| Formula | Space group | System | Theory | Remark | Result | lab value |
|---|---|---|---|---|---|---|
| rhombohedral Ag2CrIO6 | R3 | - | r²SCAN | - | largest atomic moment 2.35 μB; magnetisation 0.00 T; lead of parallel spins over the best other order -15 meV per magnetic atom | - |
| cubic AsKNa2 | Fm-3m | carriers: holes, per-atom: 0.05 | r²SCAN | - | superconducting temperature with 0.05 holes per atom in r2SCAN 0.0 K; superconducting temperature by anisotropic theory with 0.05 holes per atom in r2SCAN 0.0 K; electron-phonon coupling λ with 0.05 holes per atom in r2SCAN 0.10; logarithmic mean energy of the phonons that couple with 0.05 holes per atom in r2SCAN 13.6 meV | - |
| cubic O6TbY3 | Ia-3 | - | HSE06 | 4f moments left out | net moment 0.00 μB per atom | - |
| orthorhombic AlBLi2MgTe5 | C222_1 | - | B3LYP | - | volume 29.3 Å³ per atom | - |
| AgAuSiSe3 | Cc | temperature: 600, bands: hse06, carriers: electrons, doping: 19 | strained cells' levels (r2SCAN, without spin-orbit coupling) | - | electrons' deformation potential 2.2 eV | - |
| rock-salt GeS | Fm-3m | - | r²SCAN | - | volume 19.6 Å³ per atom | GeS (Pnma): volume = 20.48 Å³/atom (diffraction) |
| orthorhombic CoOsRe3 | Pmma | gap: HSE06, wavelength: 365, period: 100, width: 30, height: 150 | Meep, on r2SCAN | - | wire-grid extinction ratio at 365 nm 45.0 dB; wire-grid transmittance at 365 nm 62 % | - |
| orthorhombic Hg2Zn | Immm | - | a learned potential, on a structure that the potential relaxed and DFT didn't | - | volume by a learned potential, on a structure that it relaxed and DFT didn't 20.33 Å³ per atom; formation energy by a learned potential, on a structure that it relaxed and DFT didn't 0.026 eV per atom; energy above rivals by a learned potential, on a structure that it relaxed and DFT didn't 26 meV per atom | - |